Simulation summary

## Ta3B4 (Immm)
G0W0@r²SCAN results
inelastic lifetime τ of 2 eV electrons in the G0W0 approximation: 14.0 fs
electron IMFP at 2 eV (G0W0): 9.5 nm
electron IMFP at 5 eV (G0W0): 1.57 nm
inelastic lifetime τ of 2 eV holes in the G0W0 approximation: 17.9 fs
hot-hole inelastic mean free path λ$_{h}$ at 2 eV from one-shot GW: 9.6 nm

## Ba2YInTe5 (Cmc21)
Meep, on r²SCAN with the gap of HSE06 results
flat-lens zone efficiency η under 532 nm illumination: 27.1 %

## Sm2PbTe (I41/amd), (001) surface
r²SCAN+rVV10 results
work function: 3.8 eV

## tetragonal Ta$_{2}$Te (P4/nmm)
rev-vdW-DF2 results
heat of formation: -0.2 eV per atom

## monoclinic Li(C$_{2}$H$_{3}$N)(BF$_{4}$) (P2$_{1}$/c)
r²SCAN results
incompressibility: 8 GPa

## orthorhombic B$_{3}$Y$_{2}$ (Cmcm), start: r²SCAN
G0W0@r²SCAN results
inelastic lifetime τ of 2 eV electrons in the G0W0 approximation: 4.7 fs
electron IMFP at 2 eV (G0W0): 2.9 nm
inelastic lifetime τ of 2 eV holes in the G0W0 approximation: 4.4 fs
hot-hole inelastic mean free path λ$_{h}$ at 2 eV from one-shot GW: 1.2 nm
electron IMFP at 5 eV (G0W0): 0.9 nm

## tetragonal CuTi (P4/nmm)
PBEsol results
heat of formation: 0.0 eV per atom

## LiGaS2 (Pna21)
AMSET without the carriers' screening of phonons (r²SCAN's bands fitted to HSE06's, with spin-orbit coupling) results
POP share of the total electron scattering rate at 600 K (pure crystal): 95 %
thermoelectric power factor (PF) anisotropy ratio, best/worst axis, with electron doping optimised for the best axis (AMSET, T = 600 K): 3.9
AMSET power factor at 600 K and optimal electron doping along the most favourable axis: 8.0 μW/(cm K²)
electrical conductivity σ calculated with AMSET for 10¹⁹ cm⁻³ electron doping at 600 K: 28 S/cm
μ$_{n}$ from AMSET at 600 K and 10¹⁹ electrons/cm³: 18 cm²/Vs

## rhombohedral InNaS$_{2}$ (R$\bar{3}$m)
HSE06+D3 results
mean atomic volume: 20 Å³/atom
expt.: volume 20.76 Å³/atom (diffraction)

## zircon-type O$_{4}$SiZr
MPB, on r²SCAN with the gap of HSE06 results
shortest wavelength with anomalous dispersion in a waveguide: 539 nm

## Ba2Bi2O5 (P21/c), gap: HSE06, wavelength: 2000, pitch: 900, height: 1000
Meep, on r²SCAN+rVV10 with the gap of HSE06 results
flat-lens zone efficiency η under 2000 nm illumination: 38.4 %

## AgGaSeS (Cc), (110) surface
r²SCAN+rVV10 results
E$_{surf}$: 0.5 J/m²

## AgInTe2 (I-42d), temperature: 300
HSE06 results
κ$_{L}$,c (300 K, BTE, HSE06): 2.39 W m-1 K-1
expt.: thermal conductivity 1.57 W/(m K) (polycrystal, 295 K, less the electrons' part, laser flash)

## CuMgV2O7 (Cc)
r²SCAN+U results
heat of formation: -2.2 eV per atom

## Ta4Ir5 (I4/mmm)
r²SCAN results
total magnetic moment per atom: 0.0 μB per atom

## orthorhombic Ca$_{3}$Ge$_{2}$O$_{7}$ (Cmc2$_{1}$), temperature: 300, grain: 20
Boltzmann equation in PBEsol results
average lattice thermal conductivity at 300 K from the Boltzmann transport equation (PBEsol): 4.79 W m-1 K-1
lattice thermal conductivity along the least conductive direction at 300 K (BTE, PBEsol): 4.58 W m-1 K-1
lattice thermal conductivity anisotropy κ$_{max}$/κ$_{min}$ at 300 K (PBEsol, BTE): 1.11
average fractional linewidth Γ/ω at T = 300 K from the phonon BTE with PBEsol force constants: 2.72 %
interband tunnelling share of κ$_{lat}$ at 300 K (Boltzmann equation, PBEsol functional): 18.50 %
directionally averaged κ$_{L}$ at 300 K for 20 nm grains from the PBEsol phonon BTE: 2.55 W m-1 K-1

## trigonal O$_{9}$Sr$_{4}$Ta$_{2}$ (P$\bar{3}$c1), (0001) facet
r²SCAN results
IP: 2.7 eV

## Ca3Ti2O7 (Cmc21)
AMSET without the carriers' screening of phonons (r²SCAN's bands fitted to HSE06's, with spin-orbit coupling) results
relative contribution of polar optical phonons to hole scattering in the pure crystal at 900 K: 88 %
AMSET peak σS² along the most favorable axis divided by σS² along the least favorable axis at equal p-type doping and 900 K: 2.1
maximum p-type power factor along the best axis at 900 K from AMSET: 2.3 μW/(cm K²)
σ (p = 10¹⁹ cm⁻³, 900 K, AMSET): 0.00 S/cm
μ$_{p}$ from AMSET at 900 K and 10¹⁹ holes/cm³: 0.0 cm²/Vs

## monoclinic SeTeZr (P2$_{1}$/m)
HSE06 results
mean atomic volume: 31 Å³/atom

## triclinic CuO$_{4}$W
r²SCAN+U results
theoretical density: 7.73 g/cm^3
energy relative to competing phases: -7 meV/atom
expt.: density 7.5 g/cm³ (298 K)

## tetragonal Ba$_{2}$Cu$_{3}$GdO$_{6}$ (P4/mmm)
Meep, on r²SCAN+U with the gap of HSE06 results
wire-grid polarizer extinction ratio at 365 nm: 2.3 dB
wire-grid polarizer transmittance at 365 nm: 92 %

## cubic MoN$_{4}$Sc$_{3}$ (I$\bar{4}$3m)
HSEsol results
heat of formation: -1.8 eV per atom

## tetragonal As$_{3}$Ni$_{4}$Rb (P4/mmm), (0 0 1) facet, without spin polarization
PBEsol results
work function: 1.2 eV

## cubic Pd$_{12}$V (Im$\bar{3}$)
r²SCAN, with independent particles results
film k at 248 nm: 2.23
film refractive index at 248 nm: 1.25